Q: What does AM05 give for Zr4HfN5 in No. 139 (+2.4% biaxial strain in the (001) plane)?
A: The DOS within ~0.2 eV of EF is 0.345 states/eV per atom.

Q: What does optB86b-vdW give for W2NbSe6 in No. 8?
A: The DOS within ~0.2 eV of EF is 0.416 states/eV per atom.

Task: estimate the r²SCAN result for Co5Ir in P4/mmm (-0.5% biaxial strain in the (001) plane).
Answer: DOS within ~0.2 eV of EF 0.842 states/eV per atom, spin polarization P close to the Fermi level -59.42 % and maximum site-projected spin moment 2.006 μ_B

Task: estimate the r2SCAN+SOC result for Ag5Ca4Sr in No. 123.
Answer: DOS within ~0.2 eV of EF 0.680 states/eV per atom

Task: estimate the WC result for a sheet of NbS2 (+2% uniaxial strain in its plane, at right angles to a shortest lattice vector).
Answer: DOS within ~0.2 eV of EF 0.626 states/eV per atom, strain energy 3.479 meV per atom and σ2D (uniaxial, tensile positive) 1.724 N/m

Task: estimate the LDA result for Hf2WS4Se2 in No. 156.
Answer: DOS within ~0.2 eV of EF 0.246 states/eV per atom

Task: estimate the LDA result for Cu2Ti in No. 63.
Answer: DOS within ~0.2 eV of EF 1.010 states/eV per atom, spin polarization P close to the Fermi level 11.40 % and maximum site-projected spin moment 0.560 μ_B

Task: estimate the r2SCAN+rVV10 result for C11b Cr2Al in I4/mmm (+1% uniaxial strain along [100]).
Answer: DOS within ~0.2 eV of EF 0.785 states/eV per atom, average vF 2.987 10⁵ m/s, strain energy 1.212 meV per atom and uniaxial stress (tension positive) 3.052 GPa

Q: What does TASK give for Zr2Ni4GaSb in P-3m1 (+2% uniaxial strain along [1-100])?
A: The DOS within ~0.2 eV of EF is 0.486 states/eV per atom.

Q: What does HSE06 give for Pd2Co3Pt2Ni in I-4m2 (on the lattice of Fe2Co3Pt2Ni)?
A: The DOS within ~0.2 eV of EF is 0.345 states/eV per atom, the spin polarization P close to the Fermi level is -34.22 % and the maximum site-projected spin moment is 2.342 μ_B.

Task: estimate the LDA result for Pb3Y in No. 221 (on the lattice of CaPb3) (remark: doubtful).
Answer: DOS within ~0.2 eV of EF 0.534 states/eV per atom and average vF 5.983 10⁵ m/s

Task: estimate the vdW-DF2 result for MoTa2S2Se4 in No. 156.
Answer: DOS within ~0.2 eV of EF 0.636 states/eV per atom

Q: What does optPBE-vdW give for In3Co3Ni2 in No. 189?
A: The DOS within ~0.2 eV of EF is 1.074 states/eV per atom, the spin polarization P close to the Fermi level is -65.03 % and the maximum site-projected spin moment is 1.286 μ_B.

Task: estimate the r²SCAN result for Heusler AlCo2Ta.
Answer: DOS within ~0.2 eV of EF 0.195 states/eV per atom, average vF 4.909 10⁵ m/s, spin polarization P close to the Fermi level 99.97 % and maximum site-projected spin moment 1.214 μ_B
Experiment gives it an ordered moment of 0.75 μB (for Co).

Task: estimate the PBEsol result for Au3Y2Si in No. 25 (+0.5% biaxial strain in the (100) plane).
Answer: DOS within ~0.2 eV of EF 0.466 states/eV per atom and mean biaxial stress (tension positive) 1.288 GPa

Task: estimate the r2SCAN+D3(BJ)-ATM result for 2H-TaS2 (-0.5% biaxial strain in the (0001) plane).
Answer: DOS within ~0.2 eV of EF 0.750 states/eV per atom, strain energy 0.772 meV per atom and mean biaxial stress (tension positive) -1.431 GPa

Task: estimate the PBEsol result for Ta5W4Al in P4/mmm.
Answer: DOS within ~0.2 eV of EF 0.506 states/eV per atom, GH 89.47 GPa, VRH-averaged elastic modulus E 238.5 GPa, elastic stiffness c11 362.6 GPa, elastic stiffness c12 195.5 GPa and elastic stiffness c13 164.3 GPa

Task: estimate the r2SCAN+rVV10 result for Al2AgNi in No. 44.
Answer: DOS within ~0.2 eV of EF 0.386 states/eV per atom and average vF 6.931 10⁵ m/s

Q: What does LDA give for MoNbTaS6 in No. 8 (remark: doubtful)?
A: The DOS within ~0.2 eV of EF is 0.325 states/eV per atom.

Task: estimate the r2SCAN+D3(BJ) result for InRuMg in No. 38 (-3.6% biaxial strain in the (001) plane) (remark: doubtful: the average over energy may be far from the value at the Fermi level itself, and can even change the other way).
Answer: DOS within ~0.2 eV of EF 0.375 states/eV per atom

Q: What does PBEsol give for In2CoNi2 in No. 156?
A: The DOS within ~0.2 eV of EF is 1.158 states/eV per atom, the spin polarization P close to the Fermi level is -55.37 % and the maximum site-projected spin moment is 1.241 μ_B.

Task: estimate the LDA (VWN) result for Sn4NiAuPd2 in No. 164.
Answer: DOS within ~0.2 eV of EF 0.436 states/eV per atom

Q: What does rev-vdW-DF2 give for CuO in No. 64 (started as Cmc21) (remark: doubtful: differences from other cells or methods may come from unequal k-meshes, smearings or other settings)?
A: The DOS within ~0.2 eV of EF is 0.879 states/eV per atom and the E − E(Cmce) is 4.53 meV per atom.

Task: estimate the rSCAN result for VWSe4 in No. 35 (on the lattice of WMoSe4).
Answer: DOS within ~0.2 eV of EF 0.492 states/eV per atom

Q: What does PBEsol give for PdNiSn2 in P4mm (+4.5% biaxial strain in the (001) plane)?
A: The DOS within ~0.2 eV of EF is 0.450 states/eV per atom, the average vF is 5.255 10⁵ m/s, the strain energy is 41.30 meV per atom and the mean biaxial stress (tension positive) is 7.692 GPa.

Task: estimate the PBEsol result for Pt7V in No. 225 (at 8 GPa).
Answer: DOS within ~0.2 eV of EF 1.362 states/eV per atom, spin polarization P close to the Fermi level 27.46 % and maximum site-projected spin moment 1.163 μ_B

Q: What does r²SCAN give for InPd3Ag3Sb in No. 44 (-1.2% biaxial strain in the (010) plane)?
A: The DOS within ~0.2 eV of EF is 0.356 states/eV per atom, the strain energy is 3.032 meV per atom and the mean biaxial stress (tension positive) is -2.295 GPa.

Task: estimate the r²SCAN result for Al4Pd5Y in No. 123 (+0.75% uniaxial strain along [100]) (remark: doubtful).
Answer: DOS within ~0.2 eV of EF 0.369 states/eV per atom

Task: estimate the r²SCAN result for BeCdPb2As4 in I-4.
Answer: DOS within ~0.2 eV of EF 0.059 states/eV per atom

Task: estimate the HSE12 result for GaRe2C in No. 194.
Answer: DOS within ~0.2 eV of EF 0.388 states/eV per atom

Task: estimate the N12 result for Ti4C5 in I4/m (on the lattice of Ti4N5).
Answer: DOS within ~0.2 eV of EF 0.359 states/eV per atom

Q: What does BLYP give for Ni7Pt in No. 187?
A: The DOS within ~0.2 eV of EF is 1.868 states/eV per atom, the spin polarization P close to the Fermi level is -79.69 % and the maximum site-projected spin moment is 0.673 μ_B.